{"formula": "Ga2SiO5", "sg": "Pnma", "case": "-3% biaxial strain in the (010) plane", "xc": "GFN1-xTB (tight binding)", "volume per atom [Å³/atom]": 11.7}
{"formula": "Zn5HgS6", "sg": "P3m1, No. 156", "xc": "Stillinger-Weber (force field)", "elastic constant C44 [GPa]": 21.01}
{"formula": "ZnCdSe2", "sg": "P3m1, No. 156", "xc": "HSE06", "calculated bandgap energy [eV]": 1.83, "expt.": "ZnCdSe2 (alloy, F-43m): band gap = 2.1 eV (experimental value quoted from Adachi's 2009 compilation)"}
{"formula": "CoB", "sg": "P6_3/mmc, No. 194", "xc": "MACE-MPA-0 (machine-learned potential)", "volume per atom [Å³/atom]": 8.2, "expt.": "CoB (Pnma): volume = 7.86 Å³/atom (diffraction)"}
{"formula": "HfZrSn2Te8", "case": "2D sheet, isotropic in-plane strain of +1.5%", "xc": "r2SCAN", "average nearest-neighbour interatomic distance [Å]": 2.909, "thickness d from the bottommost to the topmost atom [Å]": 3.593, "shortest Hf–neighbor distance in the first coordination shell [Å]": 2.851, "longest Hf–neighbour distance in the first coordination sphere [Å]": 2.977}
{"formula": "Ta2CSi", "sg": "R-3m, No. 166", "xc": "PBE", "electronic DOS in a window of about ±0.2 eV centered on the Fermi energy [states/eV per atom]": 0.635, "⟨v_F⟩ [10⁵ m/s]": 5.316}
{"formula": "Ta3AlC2 MAX phase", "xc": "PBEsol", "formation energy from the elements [eV per atom]": -0.64}
{"formula": "Al2B4N5As", "sg": "P3m1, No. 156", "xc": "LDA", "remark": "doubtful: it includes the strain energy of another functional's geometry", "formation energy from the elements [eV per atom]": -0.54}
{"formula": "TaNbBi2", "sg": "Cm, No. 8", "xc": "PBE", "formation energy from the elements [eV per atom]": 0.47}
{"formula": "Fe5Co3", "sg": "Cmmm, No. 65", "case": "(001) plane strained biaxially by +0.75%", "xc": "SevenNet-0 (machine-learned potential)", "remark": "doubtful: it relaxed to a cell whose proportions differ from the given one's by over 8%", "strain-induced change in total energy [meV atom⁻¹]": 0.913, "average in-plane normal stress (+ tensile, − compressive) [GPa]": 1.761}
{"formula": "C", "case": "2D sheet, isotropic in-plane strain of -0.5%", "xc": "r2SCAN", "strain-induced change in total energy [meV atom⁻¹]": 1.782, "average in-plane stress σ_2D (+ tensile, − compressive) [N/m]": -2.210}
{"formula": "FeSi-type CoGe", "xc": "LDA", "modulus of rigidity (Hill average) [GPa]": 88.95, "Young's modulus (Voigt–Reuss–Hill average) [GPa]": 230.3, "elastic constant C11 [GPa]": 287.1, "elastic constant C12 [GPa]": 136.4, "elastic constant C44 [GPa]": 99.38}